Calculations on Ca3NP [Pm-3m] with PBEsol yield a mean atomic volume of 20 Å^3/atom. Experimentally, it has a volume of 21.16 Å³/atom (diffraction).
With PBEsol, we obtain for L12 Mg3Sn a mean atomic volume of 22 Å^3/atom.
With LDA, we obtain for Ti2ZrMoC4 [C2/m] ((001) in-plane biaxial strain of -1%) a mean atomic volume of 10 Å^3/atom.
Calculations on gamma-Si3N4 [Fd-3m] (-2.4% biaxial strain in the (001) plane) with PET-OMat-S+D3(BJ) (machine-learned potential) yield a mean atomic volume of 8 Å^3/atom. In experiments on unstrained Si3N4 (P63/m), the volume is 10.39 Å³/atom (200 K, diffraction).
With r²SCAN, we obtain for Nb2N [P-3m1] a mean atomic volume of 14 Å^3/atom.
With PBE, we obtain for diamond-cubic Ge [Fd-3m] a mean atomic volume of 24 Å^3/atom. Experiment gives it a volume of 22.64 Å³/atom (298 K, diffraction).
With PBE, we obtain for Cs4SnPI3 [P-6m2] (uniaxial [0001] strain of +1%) a mean atomic volume of 59 Å^3/atom.
With PBEsol, we obtain for Mg2AlTaO6 [Fm-3m] a mean atomic volume of 11 Å^3/atom.
Calculations on BaSb2 [C2/m] with PBE yield a mean atomic volume of 37 Å^3/atom. Experimentally, BaSb2 (P21/m) has a volume of 35.13 Å³/atom (diffraction).
With PBEsol, we obtain for HfSnO4 [Pmn2_1] (at 2 GPa) a mean atomic volume of 12 Å^3/atom.
Calculations on YCrCo4 [Immm] with PBE yield a mean atomic volume of 14 Å^3/atom.
Calculations on CuNiMn4O8 [F-43m] with PBEsol yield a mean atomic volume of 10 Å^3/atom.